Formula & Space group & Case & Functional & Remark & Highest phonon wavenumber at q = 0 (without LO–TO splitting) [cm^-1] & measured \\
\hline
B2 WMo & - & - & revPBE & without LO-TO splitting & 176 & - \\
HfTi2N3 & I4/mmm & - & PBEsol & without LO-TO splitting & 622 & - \\
CaCu5 & P6/mmm & on the lattice of SrCu5 & PBEsol & without LO-TO splitting & 253 & - \\
β-lithium aluminide & Fd$\bar{3}$m, No. 227 & - & PET-OMat-S (machine-learned potential) & without LO-TO splitting & 361 & - \\
trigonal ScInN$_{2}$ & P3m1, No. 156 & - & PBEsol & without LO-TO splitting & 562 & - \\
rhombohedral In$_{3}$BN$_{4}$ & R$\bar{3}$m, No. 166 & - & GFN1-xTB (tight binding) & without LO-TO splitting & 389 & - \\
TiCuIrAl & F-43m & - & PET-OMAD-S (machine-learned potential) & without LO-TO splitting & 303 & - \\
rhombohedral MgZnO$_{2}$ & R$\bar{3}$m, No. 166 & - & PBEsol & without LO-TO splitting & 535 & - \\
WVN2 & P-6m2 & - & PET-OMAD-S (machine-learned potential) & without LO-TO splitting & 595 & - \\
hexagonal PdCu$_{2}$Sn & P$\bar{6}$m2, No. 187 & - & PBEsol & without LO-TO splitting & 282 & - \\
tetragonal In$_{2}$AlAs$_{2}$Sb & I$\bar{4}$m2, No. 119 & - & PBEsol & without LO-TO splitting & 324 & - \\
AlB2-type tantalum diboride & - & -3% biaxial strain in the (11-20) plane & PET-MAD-S 1.6 (machine-learned potential) & without LO-TO splitting & 924 & - \\
rock-salt burnt lime & - & +1.2% biaxial strain in the (001) plane & PBEsol & without LO-TO splitting & 295 & unstrained CaO (Fm-3m): highest zone-centre phonon 295 cm⁻¹ (infrared dielectric response) \\
tetragonal TiTaW$_{2}$ & P4mm, No. 99 & - & r²SCAN & without LO-TO splitting & 276 & - \\
anti-La2O3-type Mg$_{3}$Sb$_{2}$ & - & -1% uniaxial strain along [11-20] & PBEsol & without LO-TO splitting & 247 & - \\
tetragonal ZrRuCoSi$_{2}$ & I$\bar{4}$m2, No. 119 & - & SevenNet-0 (machine-learned potential) & without LO-TO splitting & 463 & - \\